compound  space group  case  experiment  method  remark  result
SnIn2Br6  #146  (21-31) facet  -  r2SCAN+rVV10  -  surface energy γ 0.17 J m-2
CeMn2Ge4O12  P4/nbm  interstitial Li  -  r2SCAN+U  may include the filling of a band  E_bind (single Li interstitial) 2.70 eV; single-Li insertion potential 2.70 V
Au8Cu  #139  V_{Cu}× defect, Cu-rich  -  r2SCAN meta-GGA  -  formation enthalpy 0.40 eV
ZnBa2Si2O7  #15  (110) facet  -  band alignment in G0W0 (on r2SCAN's bands)  about 2.8 eV less on a face of like energy  electron affinity χ at the G_0W_0 level 1.47 eV; hole barrier height Φh from CdTe (G0W0, most stable facet) 2.29 eV; G0W0 limiting barrier height from CdTe 2.29 eV
Na6Zn4O8  #2  -  -  r2SCAN+rVV10  -  bulk elastic modulus 70 GPa
Y5Pb3  P63/mcm  (10-10) surface  -  r2SCAN meta-GGA  -  vacuum work function 4.39 eV
Pt2Co  #141  (114) facet  -  r2SCAN meta-GGA  -  surface energy γ 1.84 J m-2
Hf5Te4  #87  -  -  r2SCAN meta-GGA  -  bulk elastic modulus 83 GPa
V2AlC MAX phase  P63/mmc  (0001) surface, sites: 1  -  RPA, on RPBE's structures  -  adsorption energy ΔE_ads of H at the random-phase approximation (RPA) level -1.09 eV; adsorption energy ΔE_ads of N at the random-phase approximation (RPA) level -2.19 eV; E_ads(H) − E_ads(N) (RPA) 1.11 eV
VB3  #12  single nickel impurity atom  -  r2SCAN meta-GGA  -  E_sol(Ni) 1.02 eV; Ni solution enthalpy at saturation 1.54 eV; volume change per Ni solute atom -0.2 Å^3
RuCa2O4  #61  -  ordered moment 1.3 μB (S-Pbca (insulating), for Ru, neutron powder diffraction)  r2SCAN+rVV10  the magnetic order is undecided  largest site-resolved magnetic moment 1.12 μ_B; magnetisation μ0M 0.27 T; energy of the lowest non-ferromagnetic order relative to the ferromagnetic state 0.0 meV per magnetic atom
CuBaTeF  #129  -  -  r2SCAN meta-GGA  -  ΔEf -2.15 eV/atom
Ni3Te4  #12  -  -  r2SCAN+rVV10  -  ΔEf -0.21 eV/atom
Zr3O  #155  -  -  r2SCAN meta-GGA  -  bulk elastic modulus 141 GPa
PaSr2O4  #55  -  -  r2SCAN meta-GGA  -  ΔEf -3.39 eV/atom
Co2TaZr2  #71  -  -  revTPSS  -  magnetization M 0.00 μ_B/atom